DFT-PBE run on AlB2-type YB2 (P6/mmm) finished: elastic Debye temperature = 781.6 K
DFT-PBE run on In2Al2As2SbP (Pm), +1% biaxial strain in the (100) plane finished: volume = 27.5 Å³/atom
DFT-r2SCAN run on Co2MnO5 (C2/c, no. 15) finished: largest spin moment on one atom = 2.840 μB
PBE+U run on FeV2P2O10 (P2_1/c, no. 14) finished: lattice constant a = 6.449 Å, lattice constant b = 7.478 Å, lattice constant c = 7.434 Å, β of the conventional cell = 90.20 °
DFT-PBEsol run on CoNi2Si6 (P-3m1, no. 164) finished: lattice constant a = 3.783 Å, lattice constant c = 9.240 Å, density = 5.000 g/cm³, mean distance to the nearest neighbour = 2.292 Å, shortest distance from Co to its first shell of neighbours = 2.264 Å, longest distance from Co to its first shell of neighbours = 2.301 Å
PBEsol+D3(BJ) run on beta-bismuth(I) iodide finished: calculated band gap = 0.65 eV [experiment: band gap = 0.09 eV (ARPES)]
SevenNet-0 (machine-learned potential) run on Sn2Si3 (Cm, no. 8), (001) biaxial strain, ε = +1% finished: volume = 26.1 Å³/atom
rVV10 run on SnReS4 (P-6m2, no. 187) (remark: without LO-TO splitting) finished: highest zone-center phonon = 382 cm-1
WC run on B2 RuTi finished: calculated band gap = 0.00 eV [experiment: band gap = 0 eV (B2, a metal, no gap)]
DFT (LDA) run on Y3ScIn2N6 (Pmmm, no. 47), (001) biaxial strain, ε = +3% (remark: doubtful: the gap is so narrow that the bands may be crossed or inverted) finished: calculated smallest direct gap = 0.049 eV
GW (G0W0@PBE) run on In2GaAlP4 (Cm, no. 8) finished: calculated smallest direct gap = 1.954 eV
DFT-r2SCAN run on Ni3Au3Sn2 (R-3m), +0.75% biaxial strain in the (11-20) plane finished: density of states within about 0.2 eV of the Fermi level = 0.439 states/eV per atom, energy relative to the unstrained cell = 0.315 meV/atom, mean in-plane stress, positive in tension = 0.423 GPa
DFT-PBEsol run on In2SbBr (P-6m2, no. 187) finished: density of states within about 0.2 eV of the Fermi level = 0.434 states/eV per atom
DFT-PBEsol run on SiSn (P6_3mc, no. 186) finished: volume = 26.9 Å³/atom
DFT-PBE run on LiNd2AgAs4 (P-4m2, no. 115) finished: volume = 21.2 Å³/atom
HSEsol run on LaBiAl2O6 (P4_2/mcm, no. 132), under 12 GPa (remark: doubtful: the step to a band edge, which was taken from another method's bands, may not hold here) finished: calculated smallest direct gap = 4.465 eV
DFT (LDA) run on Sn3Se2S4 (P-1) finished: calculated smallest direct gap = 1.100 eV
PBE+D4 run on carbon (Fd-3m, no. 227) finished: mean electronic relative permittivity = 5.832, long-wavelength refractive index (mean over directions) = 2.415, birefringence (extraordinary less ordinary index) = 0.000 [experiment: electronic permittivity = 5.7, refractive index = 2.417 (diamond, average index); C (graphite, P63/mmc): size of the birefringence = 0.5 (single crystal)]
DFT-PBE run on TaNbN2 (C2), +0.5% biaxial strain in the (010) plane finished: lattice constant a = 10.84 Å, lattice constant b = 5.219 Å, lattice constant c = 5.865 Å, density = 10.78 g/cm³, mean distance to the nearest neighbour = 2.093 Å, shortest distance from Ta to its first shell of neighbours = 2.044 Å
DFT-PBE run on IrNi3Si8 (R-3m, no. 166), (0001) biaxial strain, ε = +1.2% finished: volume = 14.2 Å³/atom
PET-MAD-S 1.6 (machine-learned potential) run on hafnium dioxide (Pbca, no. 61) finished: energy relative to the Pca21 structure = -12.34 meV/atom
DFT-PBE run on Mg2CdPI2Cl (P4/mmm, no. 123), under uniaxial strain of +2% in the [001] direction, other dimensions fixed finished: mean distance to the nearest neighbour = 2.840 Å, shortest distance from Cl to its first shell of neighbours = 2.840 Å, longest distance from Cl to its first shell of neighbours = 2.840 Å
MACE-MPA-0 (machine-learned potential) run on Sc2BiAlO6 (R3) (remark: without LO-TO splitting) finished: highest zone-center phonon = 644 cm-1
DFT (LDA) run on lead titanium oxide (P4mm, no. 99), (100) biaxial strain, ε = +3.6% finished: volume = 12.6 Å³/atom [experiment: unstrained PbTiO3 (P4mm): volume = 12.62 Å³/atom (298 K, diffraction)]
HSE06@PBE run on δ-GaSe (P63mc), -2.4% biaxial strain in the (0001) plane finished: calculated smallest direct gap = 2.194 eV [experiment: GaSe (P63mc): band gap = 3.0 eV (film, 2 layers, 77 K, scanning tunnelling spectroscopy)]
rigid-ion Morse (force field) run on wurtzite ZnO (P63mc), +5.4% shear strain between [0001] and [11-20] finished: energy relative to the unstrained cell = 4.569 meV/atom, shear stress = 2.341 GPa
HSE06@PBE run on Ge3Sn3N8 (P-6, no. 174), (0001) biaxial strain, ε = -2.4% finished: calculated band gap = 1.94 eV
DFT (LDA) run on SnGeO2 (Aem2, no. 39) finished: electron effective mass = 0.43 m_e
DFT-PBEsol run on Co2InCu (Cm, no. 8) finished: formation energy = 0.21 eV/atom
DFT-r2SCAN run on ScSnSe2I (I-4m2, no. 119) finished: calculated band gap = 0.82 eV
AM05 run on MnFe2Ni9 (P4/mmm, no. 123) finished: calculated band gap = 0.00 eV
PW91 run on HfTiN2 (P-3m1), on the lattice of HfMoN2 finished: calculated band gap = 0.00 eV